Calculated properties

- Sc4Se3Te3 (R-3m): vdW-DF computed smallest direct gap 0.981 eV
- chalcopyrite silver aluminum selenide (I-42d), +0.5% biaxial strain in the (001) plane: HSE computed smallest direct gap 2.318 eV, elastic strain energy 0.197 meV per atom, ⟨σ∥⟩ (tension positive) 0.270 GPa [measured: unstrained AgAlSe2 (chalcopyrite, I-42d): band gap 2.55 eV]
- GaS (R-3m), +1.2% uniaxial strain along [11-20]: B3PW91 computed smallest direct gap 2.819 eV [measured: GaS (3-layer polytype, R-3m): band gap 2.55 eV (film, room-temperature photoluminescence)]
- Cd2GeSiP4 (I-4): HSE computed smallest direct gap 2.112 eV
- magnesium antimonate (P-421m): B1WC computed smallest direct gap 1.599 eV [measured: MgSb2O6 (P42/mnm): optical gap 4.3 eV (powder, optical)]
- MgIn2SnO6 (P-3m1): SCAN0 computed smallest direct gap 2.456 eV, median photon energy of the optical transitions 10.23 eV
- MgHg2Zn3Te6 (Pmm2), at 2 GPa: evGW0@r2SCAN computed smallest direct gap 1.698 eV
- γ-InSe (R3m), +2% uniaxial strain along [1-100]: revM11 computed smallest direct gap 4.847 eV [measured: unstrained InSe (rhombohedral, R3m): smallest direct gap 1.35 eV]